Simulation summary

Crystal & Symmetry & System & Method & Remark & Result & experiment \\
\hline
intermetallic TaMn(100) surface & Cmmm & 11.1 Å film & LDA & doubtful: it includes the strain energy of another functional's geometry & specific surface energy 3.08 J m⁻² & - \\
YVS6 & Pm & sheet, 1 layer & rVV10 & doubtful: it includes the strain energy of another functional's geometry & heat of formation -0.93 eV/atom & - \\
niobium titanium oxide (NbTiO₄) & Cmmm & - & MACE-MPA-0 (machine-learned potential) & - & mean atomic volume 11.5 Å³ per atom & - \\
CdZnSSe & R3m & neutral vacant Zn site, 28-atom cell & revPBE & doubtful: the moment doesn't fit the electron count, so bands are partly filled on this k-mesh & calculated largest spacing between adjacent energy levels near the Fermi level 1.572 eV; calculated highest occupied to lowest unoccupied eigenvalue gap 0.000 eV & Cd0.5Zn0.5S0.5Se0.5 (wurtzite, P63mc): band gap = 2.45 eV (film, 300 K, optical transmission) \\
α-BeCl2 & Ibam & Se substituting for Cl, 1 in 20 & rVV10 & - & net μ_spin per cell 1 μB; largest local magnetic moment (spin contribution) 0.362 μB & - \\
In₂CO(11-20) surface & R3m & 7.4 Å film & MACE-MPA-0 (machine-learned potential) & - & specific surface energy 0.87 J m⁻² & - \\
intermetallic NiCu & P-6m2 & Co-on-Cu substitution, 8.33% Co & PBEsol & doubtful & largest local magnetic moment (spin contribution) 1.694 μB & - \\
hafnium zirconium carbide (Hf₂ZrC₃) & P-3m1 & Cl-on-C substitution (next to 3 Hf and 3 Zr), 1 in 12 & PET-MAD-S 1.6 (machine-learned potential) & - & ΔE_sub -0.03 eV & - \\